DFT results

* L12 TiPt3 (Pm-3m): r2SCAN+rVV10 volume 15.0 Å³/atom; vs lab value: volume 14.80 Å³/atom (diffraction)
* corundum-type indium(III) oxide, +1% biaxial strain in the (0001) plane: PBE volume 13.4 Å³/atom; vs lab value: unstrained In2O3 (R-3c): volume 12.61 Å³/atom (diffraction)
* Al3B5N8 (Cm), -2% uniaxial strain along [100]: r2SCAN volume 7.4 Å³/atom
* ordered Ta₀.₅Nb₀.₅N (Imm2, #44): rVV10 volume 11.2 Å³/atom
* ilmenite-type lithium niobate (R3̄, #148): PBE volume 11.4 Å³/atom; vs lab value: volume 11.26 Å³/atom (diffraction)
* PbRu₃O₈ (lead ruthenium oxide) (C2/m, #12), -2% uniaxial strain along [001]: PBEsol volume 11.3 Å³/atom
* NbW3S7Se (Pm), +1% biaxial strain in the (001) plane: LDA volume 17.7 Å³/atom
* ordered GeS₀.₅Se₀.₅ (R3̄m, #166), at 2 GPa: SevenNet-l3i5 (machine-learned potential) volume 20.8 Å³/atom
* ZrI₄ (zirconium tetraiodide) (P4̄3m, #215), +2% biaxial strain in the (001) plane: CHGNet 0.3.0+D3(BJ) (machine-learned potential) volume 45.6 Å³/atom
* Mo₂TiSiC₄ (P3m1, #156), P3m1 order with 30% unlike pairs: r2SCAN volume 12.3 Å³/atom
* Ge2STe (P4/mmm): PBE volume 24.0 Å³/atom
* ZnSe (zinc selenide), -2% biaxial strain in the (001) plane: Stillinger-Weber (force field) volume 22.3 Å³/atom; vs lab value: unstrained ZnSe (F-43m): volume 22.55 Å³/atom (diffraction)